rhombohedral ZrMgO3 (R3c) / hybrid DFT (HSE06) / high-frequency relative permittivity: 3.81 / lowest optical phonon frequency at Γ: 198 1/cm / highest Γ-point phonon frequency including LO–TO splitting: 765 1/cm
trirutile Ta2ZnO6 / DFT (r2SCAN) / high-frequency relative permittivity: 5.09 / lowest optical phonon frequency at Γ: 28 1/cm / highest Γ-point phonon frequency including LO–TO splitting: 889 1/cm
orthorhombic ScLaO3 (Pnma) / hybrid DFT (HSE06) / high-frequency relative permittivity: 4.30 / lowest optical phonon frequency at Γ: 93 1/cm / highest Γ-point phonon frequency including LO–TO splitting: 673 1/cm
monoclinic MgSiO3 (C2/c) / DFT (r2SCAN) / high-frequency relative permittivity: 2.62 / lowest optical phonon frequency at Γ: -106 1/cm / highest Γ-point phonon frequency including LO–TO splitting: 1183 1/cm; vs lab value: MgSiO3 (Pbca): electronic permittivity = 2.69 (along b, 60 K, polarised infrared reflectance)
cubic Ni3MgO4 (Pm-3m) / HSE06, on the structure from r2SCAN+U / high-frequency relative permittivity: 4.61
triclinic MoZnO4 (P-1) / DFT (r2SCAN) / high-frequency relative permittivity: 3.55 / lowest optical phonon frequency at Γ: 53 1/cm / highest Γ-point phonon frequency including LO–TO splitting: 1004 1/cm
tetragonal Hf3GeO8 (I-42m) / hybrid DFT (HSE06) / high-frequency relative permittivity: 4.27 / lowest optical phonon frequency at Γ: 85 1/cm / highest Γ-point phonon frequency including LO–TO splitting: 804 1/cm
tetragonal Ga2Sr3O6 (I4/mmm) / hybrid DFT (HSE06) / high-frequency relative permittivity: 3.56 / lowest optical phonon frequency at Γ: 85 1/cm / highest Γ-point phonon frequency including LO–TO splitting: 704 1/cm